First-principles data

| formula | symmetry | case | measured | method | remark | result |
|---|---|---|---|---|---|---|
| monoclinic Ba$_2$WO$_2$N$_2$ | P2$_1$/c, monoclinic | - | - | r2SCAN | - | E$_f$ -1.98 eV/atom |
| GaSnBi | I4mm | (103) surface | - | RPBE | - | E$_{surf}$ 0.21 J/m2 |
| triclinic Y$_6$Mg$_3$O$_2$N$_2$Se$_6$F$_2$ | P-1, triclinic | (111) slab | - | r2SCAN+rVV10 | - | E$_{surf}$ 0.75 J/m2 |
| orthorhombic Zr$_6$CuAu$_2$ | Fmmm, orthorhombic | - | - | PBEsol | - | B$_0$ 126 GPa |
| Cu5Be2B5Te12 | I-4 | - | - | HSE06 | - | calculated VBM–CBM gap 1.79 eV |
| rhombohedral Rb$_3$YTeO$_6$ | R-3c, rhombohedral | - | - | HSE06 | - | calculated smallest direct band-gap energy E$_g$,dir 4.10 eV |
| Mg3BN3 | P63/mmc | - | - | HSE06 | - | calculated smallest direct band-gap energy E$_g$,dir 2.56 eV |
| cubic Rh$_2$AgSn | Fm-3m, cubic | - | - | r2SCAN | - | average volume per atom 15.9 Å3/atom |
| Mg10ZnO10(OH)F | R-3m | - | - | r2SCAN+rVV10 | - | magnetization M 0.00 μB per atom |
| monoclinic Zn$_5$Ni$_{24}$RuO$_{30}$ | C2/m, monoclinic | - | - | r2SCAN+U | - | E$_f$ -1.25 eV/atom |
| tetragonal Mn$_4$Al$_5$Sn | P4/nmm, tetragonal | - | - | r2SCAN | - | magnetization M 0.00 μB per atom |
| cubic Sr$_3$IrO$_6$ | Ia-3, cubic | - | - | r2SCAN+rVV10 | - | average volume per atom 15.7 Å3/atom |
| LiPdH | P4/mmm | - | - | r2SCAN+rVV10 | - | B$_0$ 92 GPa |
| rhombohedral ReN$_2$H | R3m, rhombohedral | (11-20) slab | - | r2SCAN+rVV10 | - | E$_{surf}$ 3.13 J/m2 |
| tetragonal Ni$_5$AlSi | P4/mmm, tetragonal | (101) slab | - | r2SCAN | - | work function φ 4.43 eV |
| tetragonal Zr$_2$Zn$_3$ | I4/mmm, tetragonal | (001) slab, sites: 1 | - | RPA, on RPBE's structures | - | RPA adsorption energy of H -0.17 eV; OH adsorption energy E$_{ads}$ calculated within the random-phase approximation (RPA) -0.36 eV; E$_{ads}$(H) − E$_{ads}$(OH) (RPA) 0.19 eV |
| rhombohedral yttrium orthoaluminate | R-3c, rhombohedral | - | - | r2SCAN | - | magnetization M 0.00 μB per atom |
| Li2CaMg2GeTe2 | R-3m | - | - | r2SCAN+rVV10 | - | average volume per atom 24.5 Å3/atom |
| rhombohedral RbYS$_2$ | R-3m, rhombohedral | - | volume = 26.95 Å³/atom (302 K, diffraction) | r2SCAN+rVV10 | - | average volume per atom 27.0 Å3/atom |
| monoclinic MgSc$_8$(SH)$_6$S$_{10}$ | C2, monoclinic | (20-1) slab | - | r2SCAN | - | E$_{surf}$ 0.50 J/m2 |
| monoclinic SnPO$_4$ | C2, monoclinic | - | - | r2SCAN | - | calculated VBM–CBM gap 4.14 eV |
| trigonal CuBe$_2$AlO$_4$ | P-3m1, trigonal | (10-13) slab | - | r2SCAN+U | - | E$_{surf}$ 1.61 J/m2 |
| orthorhombic Hf$_4$AlN$_2$ | Cmcm, orthorhombic | - | - | r2SCAN+rVV10 | - | magnetization M 0.00 μB per atom |
| HgIr2S5 | C2/m | - | - | G0W0 with spin-orbit coupling | - | calculated VBM–CBM gap 0.76 eV |
| NdIr2 | Fd-3m | slab: large | - | RPBE | −1.50 eV on another face | RPBE ΔE$_{ads}$(*O) -1.05 eV |
| orthorhombic CaTbAlTe$_4$ | Pnma, orthorhombic | (100) slab | - | r2SCAN+rVV10 | - | E$_{surf}$ 0.59 J/m2 |
| cubic Ti$_4$C$_3$N | Pm-3m, cubic | neutral C vacancy | - | r2SCAN with the RPA's correction | - | RPA-corrected E$_f$(V_C) 0.77 eV |
| rhombohedral Si$_2$O$_3$Cl$_2$ | R-3, rhombohedral | - | - | r2SCAN+rVV10 | - | shear modulus G 9 GPa; elastic modulus (E) 23 GPa |
| rhombohedral Cu$_3$SnTa$_3$O$_{11}$ | R-3c, rhombohedral | - | - | r2SCAN+U | - | average volume per atom 11.8 Å3/atom |
| monoclinic BaAcSiO$_3$N | P2$_1$/c, monoclinic | - | - | r2SCAN | - | magnetization M 0.00 μB per atom |
| orthorhombic copper peroxide | Pbca, orthorhombic | - | - | r2SCAN+U | - | E$_f$ -0.42 eV/atom |
| Ga2AlSe3 | P-3c1 | - | - | r2SCAN | - | density ρ 4.31 g cm⁻³; energy relative to the most stable decomposition products 11 meV per atom; energy of cohesion 3.56 eV/atom |